DFT results

Within DD-r2SCANH, V_Zn^{0} in CaO5TeZn (C2/c) (supercell size: 32 atoms) is found to have a calculated widest gap in the density of states around E_F of 2.428 eV, a calculated energy separation between the highest filled and lowest empty states of 0.000 eV, a net spin magnetic moment per cell of 2 μB and a maximum atom-resolved spin moment of 0.491 μB.

Experiment gives undoped Ca2O4Sn (Pbam) a band gap of 5.05 eV. H_O (5-fold site) in Ca2O4Sn (Pbam) (1 of 32 replaced) was studied in HSE06, where its calculated widest gap in the density of states around E_F equals 4.356 eV and its calculated energy separation between the highest filled and lowest empty states equals 0.000 eV.

V_N^{0} (site 1 of 4) in B3InN4 (P3m1) (supercell size: 32 atoms) was studied in r2SCAN, where its calculated widest gap in the density of states around E_F equals 1.117 eV and its calculated energy separation between the highest filled and lowest empty states equals 0.000 eV.

Ru substituting for Si in Si2N2O (Cmc21) (12.5% Ru) was studied in r2SCAN (remark: doubtful), where its calculated widest gap in the density of states around E_F equals 1.735 eV.

Experiment gives undoped Cu2Se4SiZn (wurtz-stannite, Pmn21) a band gap of 2.2 eV (300 K, indirect). Within DSH, Pb_Si in wurtzite-stannite Cu2Se4SiZn (1 of 4 replaced) (remark: doubtful) is found to have a calculated widest gap in the density of states around E_F of 1.228 eV.

Na6P2SbSe7 (Cm) (middle pair) was studied in SOGGA11 (remark: doubtful: the moment doesn't fit the electron count, so bands are partly filled on this k-mesh), where its calculated widest gap in the density of states around E_F equals 0.443 eV and its calculated energy separation between the highest filled and lowest empty states equals 0.000 eV.

Within HSE06, Cu_S^{0} (next to 2 Cu, 1 Ga and 1 Mn) in CuGaMnS3 (P1) (supercell size: 36 atoms) (remark: doubtful) is found to have a calculated widest gap in the density of states around E_F of 1.057 eV.

Within HSE06, CaSO4 (I41/a) is found to have a calculated widest gap in the density of states around E_F of 8.250 eV and a calculated energy separation between the highest filled and lowest empty states of 8.250 eV.

Mo4SSe2Te5 (Cm) was studied in HSE06, where its calculated widest gap in the density of states around E_F equals 1.119 eV and its calculated energy separation between the highest filled and lowest empty states equals 1.119 eV.

Experimentally, Ga2Te5 (I4/m) has a smallest direct gap of 1.36 eV (film, optical absorption corrected for scattering). Within HSE06, Pb substituting for Te (4-fold site) in Ga2Te5 (I4/m) (1 in 20) is found to have a calculated widest gap in the density of states around E_F of 1.457 eV and a calculated energy separation between the highest filled and lowest empty states of 1.457 eV.

double perovskite LaMgNaO6Te was studied in HSE06, where its calculated widest gap in the density of states around E_F equals 4.704 eV and its calculated energy separation between the highest filled and lowest empty states equals 4.704 eV.

Se_At (site 2 of 3) in At5K4Na (R-3m) (1 of 15 replaced) was studied in PBEsol, where its calculated widest gap in the density of states around E_F equals 2.434 eV and its calculated energy separation between the highest filled and lowest empty states equals 0.093 eV.

Within evGW@r2SCAN, Si substituting for N (next to 1 Al, 2 Ga and 1 In) in InGaAlN3 (Cc) (4.17% Si) is found to have a calculated widest gap in the density of states around E_F of 1.040 eV and a calculated energy separation between the highest filled and lowest empty states of 1.040 eV.

In experiments on undoped Ag2CO3 (monoclinic, P21/m), the band gap is 2.36 eV (powder, UV-vis diffuse reflectance). Si_C in Ag2CO3 (P2_1/m) (1 of 6 replaced) was studied in DD-r2SCANH, where its calculated widest gap in the density of states around E_F equals 2.336 eV and its calculated energy separation between the highest filled and lowest empty states equals 2.336 eV.

Within DD-RSH-CAM, P_i^{0} in Al3As2P (I-4m2) (supercell size: 30 atoms) (remark: doubtful: the moment doesn't fit the electron count, so bands are partly filled on this k-mesh) is found to have a calculated widest gap in the density of states around E_F of 0.882 eV, a calculated energy separation between the highest filled and lowest empty states of 0.000 eV, a net spin magnetic moment per cell of 0.501 μB and a maximum atom-resolved spin moment of 0.109 μB.

Ac2MnNiO6 (C2/m) was studied in r2SCAN, where its calculated widest gap in the density of states around E_F equals 1.406 eV and its calculated energy separation between the highest filled and lowest empty states equals 1.406 eV.

Rb2KYF6 (P21/c) was studied in HSE06, where its calculated widest gap in the density of states around E_F equals 8.678 eV and its calculated energy separation between the highest filled and lowest empty states equals 8.678 eV.

Cd substituting for Ag in YAgS2 (P2/m) (1 in 8) was studied in HSE06, where its calculated widest gap in the density of states around E_F equals 2.701 eV and its calculated energy separation between the highest filled and lowest empty states equals 0.000 eV.

AgScTe2 (P2/m) was studied in HSE06, where its calculated widest gap in the density of states around E_F equals 0.892 eV and its calculated energy separation between the highest filled and lowest empty states equals 0.892 eV.

Experimentally, Bi2SeTe2 (R-3m) has a band gap of 0.3 eV (kawazulite, rhombohedral tetradymite-type, single crystal, 295 K, infrared reflectance with Kramers-Kronig analysis). Within LDA, tetradymite-type Bi2SeTe2 (R-3m) is found to have a calculated widest gap in the density of states around E_F of 0.243 eV and a calculated energy separation between the highest filled and lowest empty states of 0.243 eV.

As measured, undoped AgGaTe2 (chalcopyrite, I-42d) has a band gap of 1.32 eV (300 K). Re_Ga in AgGaTe2 (I-42d) (1 of 8 replaced) was studied in PBEsol (remark: doubtful), where its calculated widest gap in the density of states around E_F equals 0.301 eV.

Within HSE06, Te_As in chalcopyrite As2BeGe (1 of 20 replaced) is found to have a calculated widest gap in the density of states around E_F of 1.174 eV and a calculated energy separation between the highest filled and lowest empty states of 0.000 eV.

Cd6SeTe5 (P3m1) was studied in DSH, where its calculated widest gap in the density of states around E_F equals 1.291 eV and its calculated energy separation between the highest filled and lowest empty states equals 1.291 eV.

I_Se in CaLa2Se4 (I-42d) (1 of 16 replaced) was studied in r2SCAN+D3(BJ), where its calculated widest gap in the density of states around E_F equals 2.120 eV and its calculated energy separation between the highest filled and lowest empty states equals 0.000 eV.